r²SCAN predicts that Ta₂VO₆(101) [I4₁/amd, No. 141] has a work function of 3.7 eV.
r²SCAN predicts that ThMo₂O₈(001) [P2₁2₁2₁, No. 19] has an ionization potential of 7.9 eV.
G₀W₀@r²SCAN (with r²SCAN's spin-orbit coupling added) gives LiAsF₆ [R-3, No. 148] a computed least direct gap by G0W0 with spin-orbit coupling of 11.37 eV and a computed excess of the least direct gap over the band gap by G0W0 with spin-orbit coupling of 0.00 eV.
r²SCAN+U predicts that MnFeSnSb₂(PO₄)₆ [R3, No. 146] has a formation energy of -2.2 eV/atom.
r²SCAN+rVV10 gives TiTaO₄(001) [P2/m, No. 10] a surface energy of 0.2 J/m2.
the study of a defect (r²SCAN, against HSE06's band edges, with one trapped carrier's self-interaction removed) gives nitrogen substituting for oxygen in Cu₅AuGa₂Al₄O₁₂ [P2/m, No. 10] a defect's formation energy in mid-gap, under the growth that favours it of 3.12 eV.
PBEsol gives CeNi₂Cu₃ [P6/mmm, No. 191] a magnetic moment of 0.0 μB/atom.
r²SCAN predicts that hexagonal Mn₅Si₃ [P6₃/mcm, No. 193] has a mean energy of a set of vacancies of 1.60 eV.
r²SCAN gives LiCu₃AlSbO₆ [C2, No. 5] a formation energy of -1.7 eV/atom.
r²SCAN predicts that Hf4Ta4GeSi8As3SeS3 [Cm] has a density of 8.92 g/cm³, an energy above competing phases of 40 meV/atom, a cohesive energy of 5.77 eV/atom and a states at Fermi level of 0.20 per eV per atom.
r²SCAN gives Lu₃YO₆ [Ia-3, No. 206] a density of 8.34 g/cm³, an energy above competing phases of 1 meV/atom and a cohesive energy of 7.28 eV/atom.
HSE06 gives Cs₂HfW₂TeO₁₂ [C2/m, No. 12] a computed band gap of 4.0 eV.
HSE06 gives Cd₁₀P₂O₄S₉F₄ [P1, No. 1] a computed least direct gap of 2.27 eV.
r²SCAN predicts that Rb6K2Na3InAl4F24 [R3m] has a volume of 15 Å³/atom.
r²SCAN predicts that trigonal Mg₃Sb₂ has a shear modulus of 19 GPa and a Young's modulus of 51 GPa. Experiment gives Mg3Sb2 (P-3m1) a shear modulus of 15.7 GPa (resonant ultrasound spectroscopy) and a Young's modulus of 41 GPa (approximate value).
r²SCAN gives YCuMg₃S₅ [Cmcm, No. 63] a formation energy of -1.6 eV/atom.
r²SCAN predicts that ScPtAl [Imma, No. 74] has a root-mean-square Fermi velocity of 4.87 10⁵ m/s, a plasma frequency along a of 4.91 eV, a plasma frequency along b of 3.61 eV and a plasma frequency along c of 4.89 eV.
r²SCAN gives Ti5Ga4 [P63/mcm] (face: (0 0 1)) a mean surface energy of the equilibrium shape of 1.80 J/m², a share of the equilibrium shape on its main form of face of 30 %, a flatness of the equilibrium shape of 1.09, an elongation of the equilibrium shape of 1, a sphericity of the equilibrium shape of 0.97 and a formation energy of a 5 nm particle of -0.278 eV per atom.
PBEsol predicts that NaBa₂Y₃Ag₃Te₉ [Cmcm, No. 63] has a density of 6.21 g/cm³, an energy above competing phases of 15 meV/atom and a states at Fermi level of 0.22 per eV per atom.
r²SCAN+rVV10 predicts that AgHg2InS4 [I-42m] has a density of 6.27 g/cm³, an energy above competing phases of 23 meV/atom and a cohesive energy of 2.83 eV/atom.
r²SCAN gives Zn₂P₂Se₆(0001) [R-3, No. 148] an ionization potential of 5.8 eV.
r²SCAN gives La₄Ni₁₃Br [R-3m, No. 166] (remark: the magnetic order is undecided) a magnetic moment of 0.1 μB/atom.
DD-r²SCANH with spin-orbit coupling gives Cs₃CuU₄V₄O₂₄ [P1, No. 1] an excess of the least direct gap over the band gap by DD-r2SCANH of 0.00 eV.
r²SCAN predicts that Mo₆Ni₁₆As₇(100) [Fm-3m, No. 225] (non-spin-polarized) has a surface energy of 1.7 J/m2.